First-principles data

formula  symmetry  case  theory  remark  result  experiment
TaMnSe5  P2_1/m, monoclinic  -  rVV10  not the ground state  lattice parameter along the a axis 9.255 Å; b lattice parameter 3.576 Å; lattice parameter c 10.54 Å; ρ 6.650 g/cc; average nearest-neighbor distance ⟨dNN⟩ 2.547 Å; lattice parameter β (conventional cell) 115.5 degrees  -
La2GeBr2  P-3m1, trigonal  under +1.12% shear between [1-100] and [11-20]  TPSSh  -  computed lowest direct band-gap energy E_dir 0.786 eV  -
VW3NiSi7  Pmm2  -  r²SCAN  -  N(E) within ~0.4 eV of EF 0.482 states/eV per atom  -
OF2  Pnma  -  LDA  -  hole effective mass mh* harmonically averaged over directions 4.506 m_0  -
FeMnPt4Ni4  P4mm  -  PET-OMat-S (machine-learned potential)  not the ground state  second-order elastic constant C44 115.7 GPa; Voigt-Reuss-Hill Poisson ratio ν_VRH 0.325; polycrystalline longitudinal elastic wave velocity vl 4.976 km s⁻¹; S-wave velocity of the polycrystalline material 2.533 km s⁻¹; Debye temperature (elastic) 360.4 K  -
MgNiGa5  P4/mmm, tetragonal  -  SevenNet-0 (machine-learned potential)  -  E_f -0.20 eV per atom  -
ordered InZrSe1.5S1.5  Pm, monoclinic  under biaxial strain of +3% in the (001) plane  HSE  -  cell volume per atom 26.3 Å³ per atom  -
K5AgO2Se  P4/mmm, tetragonal  in the K5AgO2Po lattice  HSE  -  Debye temperature (elastic) 213.4 K  -
ζ′-Au5Sn  -  -  r²SCAN  -  cell volume per atom 18.4 Å³ per atom  volume = 17.88 Å³/atom (diffraction)
Sc4Mn2Fe2Si3Ge  Pm  -  r²SCAN  -  N(E) within ~0.4 eV of EF 0.643 states/eV per atom; spin polarisation in the vicinity of the Fermi level -17.09 %; max. atomic spin moment ms 3.527 μB  -
AgCdAsS4  I-4, tetragonal  -  r²SCAN  -  hole effective mass mh* harmonically averaged over directions 0.864 m_0; Hill-averaged shear modulus GH 10.24 GPa; aggregate Young's modulus Y (VRH) 27.65 GPa; second-order elastic constant C11 40.45 GPa; second-order elastic constant C12 19.80 GPa  -
Ta3Co4Ge2Si2  Immm, orthorhombic  -  r²SCAN  -  Debye temperature (elastic) 469.3 K  -